Calculated properties

| formula | space group | experimental value | theory | result |
|---|---|---|---|---|
| MnTiO3 | Pnma | MnTiO3 (ilmenite, R-3): highest zone-centre phonon = 684 cm⁻¹ (ceramic, 300 K, Raman spectroscopy) | harmonic phonons (r2SCAN+U, with PBEsol+U's Born charges) | lowest optical phonon frequency at Γ from r2SCAN+U (negative if imaginary) -72 cm^-1; highest Γ-point phonon frequency without LO-TO splitting (r2SCAN+U) 775 cm^-1; wavenumber of the softest cell-doubling mode from r²SCAN+U (negative when imaginary) 42 cm^-1; lowest phonon frequency ω<sub>min</sub> in r2SCAN+U (negative if imaginary, otherwise set to 0) -72 cm^-1; highest lattice vibrational frequency from r2SCAN with a Hubbard U correction 775 cm^-1 |
| alpha-MnMoO<sub>4</sub> | - | highest zone-centre phonon = 944 cm⁻¹ (powder, Raman spectroscopy) | harmonic phonons (r2SCAN+U+rVV10, with PBEsol+U's Born charges) | lowest optical phonon frequency at Γ from r2SCAN+U (negative if imaginary) -24 cm^-1; highest Γ-point phonon frequency without LO-TO splitting (r2SCAN+U) 953 cm^-1; wavenumber of the softest cell-doubling mode from r²SCAN+U (negative when imaginary) -56 cm^-1; lowest phonon frequency ω<sub>min</sub> in r2SCAN+U (negative if imaginary, otherwise set to 0) -56 cm^-1; highest lattice vibrational frequency from r2SCAN with a Hubbard U correction 989 cm^-1 |
| Zn<sub>2</sub>NiTa<sub>2</sub>O<sub>8</sub> | C2/c | - | harmonic phonons (r2SCAN+U, with PBEsol+U's Born charges) | lowest optical phonon frequency at Γ from r2SCAN+U (negative if imaginary) 67 cm^-1; highest Γ-point phonon frequency without LO-TO splitting (r2SCAN+U) 857 cm^-1; wavenumber of the softest cell-doubling mode from r²SCAN+U (negative when imaginary) 29 cm^-1; lowest phonon frequency ω<sub>min</sub> in r2SCAN+U (negative if imaginary, otherwise set to 0) 0 cm^-1; highest lattice vibrational frequency from r2SCAN with a Hubbard U correction 858 cm^-1; average phonon frequency (r2SCAN+U) 355 cm^-1 |
| In<sub>3</sub>VO<sub>6</sub> | R-3 | - | harmonic phonons (r2SCAN+U, with PBEsol+U's Born charges) | lowest optical phonon frequency at Γ from r2SCAN+U (negative if imaginary) 86 cm^-1; highest Γ-point phonon frequency without LO-TO splitting (r2SCAN+U) 663 cm^-1; wavenumber of the softest cell-doubling mode from r²SCAN+U (negative when imaginary) -128 cm^-1; lowest phonon frequency ω<sub>min</sub> in r2SCAN+U (negative if imaginary, otherwise set to 0) -128 cm^-1; highest lattice vibrational frequency from r2SCAN with a Hubbard U correction 669 cm^-1 |
| orthorhombic BiMnO<sub>3</sub> | - | BiMnO3 (monoclinic distorted perovskite, C2/c): highest zone-centre phonon = 635 cm⁻¹ (single crystal, 300 K, Raman) | harmonic phonons (r2SCAN+U, with PBEsol+U's Born charges) | lowest optical phonon frequency at Γ from r2SCAN+U (negative if imaginary) 59 cm^-1; highest Γ-point phonon frequency without LO-TO splitting (r2SCAN+U) 540 cm^-1; wavenumber of the softest cell-doubling mode from r²SCAN+U (negative when imaginary) 33 cm^-1; lowest phonon frequency ω<sub>min</sub> in r2SCAN+U (negative if imaginary, otherwise set to 0) 0 cm^-1; highest lattice vibrational frequency from r2SCAN with a Hubbard U correction 596 cm^-1; average phonon frequency (r2SCAN+U) 283 cm^-1 |
| FeTi<sub>2</sub>O<sub>5</sub> | Cmcm | - | harmonic phonons (r2SCAN+U, with PBEsol+U's Born charges) | lowest optical phonon frequency at Γ from r2SCAN+U (negative if imaginary) 101 cm^-1; average phonon frequency (r2SCAN+U) 372.8 cm^-1; zero-point energy (r2SCAN+U) 69.3 meV/atom; highest phonon frequency ω<sub>max</sub> calculated with r²SCAN+U 843 cm^-1 |
| Gd<sub>2</sub>W<sub>4</sub>O<sub>15</sub> | P2<sub>1</sub>/c | - | harmonic phonons (r2SCAN+U, with PBEsol+U's Born charges) | lowest optical phonon frequency at Γ from r2SCAN+U (negative if imaginary) 41 cm^-1; highest Γ-point phonon frequency without LO-TO splitting (r2SCAN+U) 1008 cm^-1; wavenumber of the softest cell-doubling mode from r²SCAN+U (negative when imaginary) 30 cm^-1; lowest phonon frequency ω<sub>min</sub> in r2SCAN+U (negative if imaginary, otherwise set to 0) 0 cm^-1; highest lattice vibrational frequency from r2SCAN with a Hubbard U correction 1010 cm^-1; average phonon frequency (r2SCAN+U) 375 cm^-1 |
| Gd<sub>3</sub>CuO<sub>6</sub> | P-1 | - | harmonic phonons (r2SCAN+U, with PBEsol's Born charges) | lowest optical phonon frequency at Γ from r2SCAN+U (negative if imaginary) 53 cm^-1; highest Γ-point phonon frequency without LO-TO splitting (r2SCAN+U) 639 cm^-1; wavenumber of the softest cell-doubling mode from r²SCAN+U (negative when imaginary) 45 cm^-1; lowest phonon frequency ω<sub>min</sub> in r2SCAN+U (negative if imaginary, otherwise set to 0) 0 cm^-1; highest lattice vibrational frequency from r2SCAN with a Hubbard U correction 651 cm^-1; average phonon frequency (r2SCAN+U) 312 cm^-1 |